First-principles data

Formula	Symmetry	System	Theory	Remark	Result	observed
tetragonal PbCu32Hg15O64	I-4	-	r2SCAN+U	the magnetic order is undecided	magnetic moment per atom 0.01 μ_B/atom	-
orthorhombic Sr2OCl2	Ibam	-	r2SCAN+rVV10	-	volume 24.4 Å³ per atom	-
tetragonal HfRh4In3	P4/mmm	-	r2SCAN+rVV10	-	bulk elastic modulus 185 GPa	-
byströmite (MgSb2O6)	-	-	DFT-HSE06	-	theoretical band gap E_g 3.20 eV	band gap = 4.05 eV (powder, UV-vis diffuse reflectance)
tetragonal Ca4In2O	I4_1/amd	-	r2SCAN+rVV10	-	shear modulus of elasticity 40 GPa; Young's modulus 94 GPa	-
inverse perovskite Sc3InN	-	-	r2SCAN+rVV10	-	magnetic moment per atom 0.00 μ_B/atom	-
tetragonal Zr4PdGa(312) slab	I422	-	DFT-r2SCAN	-	surface energy σ 1.77 J m-2	-
tetragonal BaSn2P2	P4_2mc	-	r2SCAN+rVV10	-	crystallographic density D_x 4.88 g/cc; energy relative to the most stable decomposition products 55 meV per atom; cohesive energy (E_coh) 3.81 eV atom⁻¹	-
LuOsB2	Pnma	face: (1 0 1)	DFT-r2SCAN	-	γ_(101) for the most stable termination 2.08 J m-2	-
Dy3GaO6	Cmc21	-	DFT-r2SCAN	-	volume 13.2 Å³ per atom	volume = 13.43 Å³/atom (diffraction)
monoclinic CaAu6(001) slab	C2/c	-	DFT-r2SCAN	-	work function Φ 4.88 eV	-
triclinic Fe3Al2Si3(10-1) slab	P-1	slab: large	DFT-r2SCAN	-	F adsorption energy (r2SCAN) -1.864 eV	-
orthorhombic LaMg4Al2	Pnnm	NSP calculation	DFT-r2SCAN	-	crystallographic density D_x 2.94 g/cc; cohesive energy (E_coh) 2.75 eV atom⁻¹; N(E_F) 0.336 per eV per atom	-
kilchoanite (Ca3Si2O7)	-	-	r2SCAN+U, scaled to measurement	-	r²SCAN+U emission energy E_em of Mn²⁺ 2.12 eV	-
orthorhombic ZrTiAs	Pnma	NSP calculation	r2SCAN+rVV10	-	ΔH_f -1.12 eV atom⁻¹	-
Magnéli phase V3O5(001) slab	P2/c	-	r2SCAN+U	with the H2O split	energy of adsorption of H2O at a metal or metalloid ion site -1.57 eV; adsorption energy difference (CO minus H2O) at a metal or metalloid cation site 0.82 eV	-